First-principles data

According to GGA-PBEsol, Ga substituting for Si (next to 6 Co, 1 Pd and 6 Si) in Co3PdSi4 (space group R3) (6.25% Ga) has an a-axis lattice constant of 6.329 angstrom, a unit cell dimension c of 7.904 angstrom, a mean distance between the dopant and its 13 nearest neighbours of 2.625 angstrom and a relative change in mean atomic volume of 0.609 %. At the PBE+D3(BJ) level, Br substituting for Te in TaNbS2Te2 (space group P-6m2) (25% Br) (remark: doubtful) shows a DOS within ~0.4 eV of E_F of 0.648 states/eV per atom. According to LDA, a Sc substitutional on Ti (site 1 of 2) in ordered TiSi0.75Ge0.25 (space group Cmmm) (dopant: Sc, 6.25%) has a DOS within ~0.4 eV of E_F of 0.599 states/eV per atom. At the GGA-PBE level, a neutral Cd monovacancy in Cd1 N2 Zr1 (space group R-3m) (supercell size: 28 atoms) (remark: doubtful: the moment doesn't fit the electron count, so bands are partly filled on this k-mesh) shows a net spin magnetisation per cell of 0.795 μB and a largest local spin magnetic moment μ_spin of 0.066 μB. At the HSE level, K2NiF4-type Cs2CdCl4(1 0 0) surface (13.4 Å thick film) shows a theoretical VBM–CBM gap of 4.25 eV. Experimentally, Cs2CdCl4 (Ruddlesden-Popper n=1, I4/mmm) has an optical gap of 4.91 eV (nanostructure, 11 nm, diffuse reflectance UV-vis). According to PBE+rVV10L, Al2 Cu1 Ir1 (space group Cmme) has a DOS within ~0.2 eV of E_F of 0.083 states/eV per atom. According to PET-OMat-S (machine-learned potential), Cr1 N2 Ti1 (space group P4/mmm) has a volume per atom of 9.2 Å^3/atom. At the optB88-vdW level, the (11-20) surface of CuPt-ordered Ga2AsSb (space group R3m) (4.2 Å film) shows a theoretical smallest direct gap of 1.577 eV. In the lab, bulk GaAs0.5Sb0.5 (alloy, F-43m) shows a band gap of 0.81 eV. According to SevenNet-l3i5+D3(BJ) (machine-learned potential), a neutral Si monovacancy in C2 Hf1 Si1 (space group Cmc21) (32-atom supercell, +1.5% in-plane biaxial strain, (10-10)-oriented in the ordered crystal's frame, pure-element reservoirs) (remark: doubtful: the cells may differ in a second way, such as a distortion that only some of them made, so their differences needn't come from the stated change) has a defect formation enthalpy ΔH_f of 3.07 eV. At the r²SCAN level, a N substitutional on O (4-fold site) in Na4 O8 S1 Se1 (space group F222) (on 1 of 16 sublattice sites) shows a net spin magnetisation per cell of 1 μB and a largest local spin magnetic moment μ_spin of 0.557 μB. At the rev-vdW-DF2 level, C5 Nb1 Ta2 V2(0 1 0) surface (space group Immm) (8.8 Å thick film) (remark: doubtful: it includes the strain energy of another functional's geometry) shows a specific surface energy of 1.78 J/m^2. According to SCAN, a free-standing 2D crystal of ordered GeTe0.5S0.5 has an E_vac − E_CBM of 3.40 eV. According to MACE-MPA-0 (machine-learned potential), Co1 Cu3 (space group C2/c) has a volume per atom of 11.7 Å^3/atom. According to GGA-PBE, an Al substitutional on Mg in Mg1 Tl1 Y1 (space group P-62m) (dopant: Al, 11.1%) (remark: doubtful) has a DOS within ~0.4 eV of E_F of 0.395 states/eV per atom. According to GGA-PBEsol, emplectite (CuBiS2) has an a-axis lattice constant of 6.165 angstrom, a cell length b of 3.879 angstrom, a unit cell dimension c of 14.18 angstrom, a D_calc of 6.595 g/cm3, an average nearest-neighbor distance of 2.350 angstrom and an average distance from Bi to its 3 nearest neighbors of 2.644 angstrom. Experiment gives it a = 6.134, b = 3.911, c = 14.548 Å (diffraction, on the paper's own axes) and a density of 6.38 g/cm³ (emplectite, 298 K, specific gravity). At the GGA-PBEsol level, cubic BaTiO3 (space group Pm-3m) shows a volume per atom of 12.8 Å^3/atom. Experimentally, it has a volume of 12.86 Å³/atom (diffraction). According to PET-OMAD-S (machine-learned potential), O2 Si1(1 0 0) surface (space group P21) (4.3 Å thick film) has a specific surface energy of 0.55 J/m^2. In the lab, O2 Si1 (amorphous) shows a mean surface energy of 0.259 J/m² (296 K, surface enthalpy, dried precipitated silica gel, heat of solution calorimetry). At the SCAN level, Cd2 I1 P3(0 0 1) surface (space group C2/c) (14.7 Å thick film) (remark: doubtful: it includes the strain energy of another functional's geometry) shows a specific surface energy of 0.77 J/m^2. At the LDA level, C2 V1 Zr1(11-20) surface (space group R-3m) (7.8 Å thick film) (remark: doubtful: it includes the strain energy of another functional's geometry) shows a specific surface energy of 3.25 J/m^2. At the rVV10 level, a neutral Li interstitial in H6 La1 O6 Y1 (space group P-6) (supercell size: 28 atoms) shows a net spin magnetisation per cell of 0.974 μB and a largest local spin magnetic moment μ_spin of 0.050 μB. According to GGA-PBE, Al2 Co1 Ru1 (space group P4/mmm) has a DOS within ~0.2 eV of E_F of 0.532 states/eV per atom and a mean Fermi speed of 4.097 10⁵ m/s. According to MACE-MPA-0 (machine-learned potential), eta-TiNi3(0001) surface (10.4 Å thick film) has a specific surface energy of 1.96 J/m^2. At the rVV10 level, a free-standing 2D crystal of Cr1 Si1 Te3 (space group R-3) (3 layers thick) shows an IP of 5.17 eV. According to r²SCAN, Ag1 Au7 (space group Fm-3m) has a DOS within ~0.4 eV of E_F of 0.271 states/eV per atom. According to r2SCAN+SOC, a P substitutional on Te in Ge1 Te1 Th1 (space group I4/mmm) (on 1 of 10 sublattice sites) (remark: doubtful: it includes the strain energy of another functional's geometry) has a substitution energy of 0.79 eV. At the PBE0@PBE level, a (110)-oriented film of In1 N1 (~11 Å thick, outermost In replaced by Al) shows a theoretical smallest direct gap of 1.803 eV. According to HSE, a free-standing 2D crystal of Re1 S3 Se1 V1 (remark: doubtful) has an E_vac − E_CBM of 4.16 eV. According to PET-OMat-S (machine-learned potential), a neutral Si-on-Ge antisite defect (site 8 of 8) in Ge2 Si1 (space group P3m1) (36-atom supercell, Si-rich conditions) has a defect formation enthalpy ΔH_f of 0.02 eV. At the GGA-PBE level, TaNbAl6 (space group C2/m) shows an a-axis lattice constant of 9.428 angstrom, a cell length b of 3.856 angstrom, a unit cell dimension c of 7.713 angstrom, a D_calc of 5.655 g/cm3, an average nearest-neighbor distance of 2.725 angstrom and a lattice parameter β (conventional cell) of 114.1 deg. At the GGA-PBE level, a neutral Si-on-C antisite in SnSi3CGe3 (space group R3m) (32-atom cell) shows a DOS within ~0.4 eV of E_F of 0.053 states/eV per atom. At the HSE06@PBE level, Al1 Ga1 Mg1 O4 (space group Imma) shows a theoretical VBM–CBM gap of 5.78 eV. According to CHGNet 0.3.0 (machine-learned potential), double perovskite Sr2MgWO6(1 0 0) surface (space group I4/m) (11.0 Å thick film) has a specific surface energy of 1.14 J/m^2.